Formula  Space group  System  Functional  Calculated bandgap energy [eV]  lab value
RbBiS₂  R3m, rhombohedral  -  DD-r²SCANH  2.3  RbBiS2 (R-3m): band gap 1.36 eV (300 K, thermal gap)
Hf3ZrTi2Au3Cu3  Cmm2  +2.4% uniaxial strain along [001]  HISS  0.0  -
Mo₂CuGa  Pmmm, orthorhombic  -  LDA  0.0  -
K2NiF4-type Ba₂SnO₄  -  +1.6% biaxial (001) strain at constant perpendicular cell length  HSE06  4.1  -